{"formula": "Co2Sn3", "sg": "R-3c, rhombohedral", "xc": "BEEF-vdW", "DOS near EF (about ±0.2 eV) [states/eV per atom]": 0.868}
{"formula": "La2RuScSe6", "sg": "Fm-3m, cubic", "case": "under 1 GPa", "xc": "MS2", "DOS near EF (about ±0.2 eV) [states/eV per atom]": 0.472}
{"formula": "Sr2AgBi", "sg": "P4/mmm, tetragonal", "case": "initial symmetry P4/mmm, configuration 1", "xc": "HSE12s", "DOS near EF (about ±0.2 eV) [states/eV per atom]": 0.405, "average electron speed at the Fermi level [10⁵ m/s]": 8.342}
{"formula": "CuAg7", "sg": "Fm-3m", "case": "+1% biaxial strain in the (100) plane", "xc": "PBEsol", "DOS near EF (about ±0.2 eV) [states/eV per atom]": 0.274, "E(ε) − E(0) [meV atom⁻¹]": 1.917, "⟨σ∥⟩ (tension positive) [GPa]": 1.980}
{"formula": "Zr2PdMn3Al2", "sg": "P3m1", "xc": "PBEsol", "DOS near EF (about ±0.2 eV) [states/eV per atom]": 1.053, "spin polarisation near the Fermi level [%]": -28.26, "maximum atom-resolved spin moment [μB]": 2.925}
{"formula": "orthorhombic SrCuO2", "case": "uniaxially strained by +1% along [010]", "xc": "LDA", "DOS near EF (about ±0.2 eV) [states/eV per atom]": 0.762, "maximum atom-resolved spin moment [μB]": 0.001}
{"formula": "CrNbF6", "sg": "P4/mmm, tetragonal", "case": "FM", "xc": "LAK", "DOS near EF (about ±0.2 eV) [states/eV per atom]": 0.330, "spin polarisation near the Fermi level [%]": -36.55, "maximum atom-resolved spin moment [μB]": 3.081}
{"formula": "Ni4Cu3In3", "sg": "P2/m", "xc": "r²SCAN", "DOS near EF (about ±0.2 eV) [states/eV per atom]": 0.548, "arithmetic mean of the Voigt and Reuss shear moduli [GPa]": 33.65, "isotropic Young's modulus in the Voigt–Reuss–Hill (VRH) scheme [GPa]": 92.58, "isotropic Poisson ratio (VRH)": 0.376, "polycrystalline longitudinal elastic wave velocity vl [km/s]": 4.454, "shear sound speed (polycrystalline) [km/s]": 1.987}
{"formula": "AlB2-type chromium diboride", "case": "(0001) biaxial strain, ε = +2%", "experiment": "unstrained CrB2 (hexagonal C32 (AlB2-type), P6/mmm): ordered moment = 0.5 μB (single crystal, for Cr, neutron scattering)", "xc": "BLYP+SOC", "DOS near EF (about ±0.2 eV) [states/eV per atom]": 0.879, "maximum atom-resolved spin moment [μB]": 0.516, "max. abs. orbital moment on a single atom [μB]": 0.022}
{"formula": "Ge7Si2C", "sg": "R3m, rhombohedral", "case": "under 6 GPa", "xc": "GFN1-xTB (tight binding)", "DOS near EF (about ±0.2 eV) [states/eV per atom]": 0.098}
{"formula": "Hf2TiSe3Te3", "sg": "P3m1", "xc": "rev-vdW-DF2", "remark": "doubtful: the average over energy may be far from the value at the Fermi level itself, and can even change the other way", "DOS near EF (about ±0.2 eV) [states/eV per atom]": 0.301}
{"formula": "ordered In0.5Al1.5NAs", "sg": "Cm, monoclinic", "case": "under 6 GPa", "xc": "r²SCAN", "remark": "doubtful: the average over energy may be far from the value at the Fermi level itself, and can even change the other way", "DOS near EF (about ±0.2 eV) [states/eV per atom]": 0.036}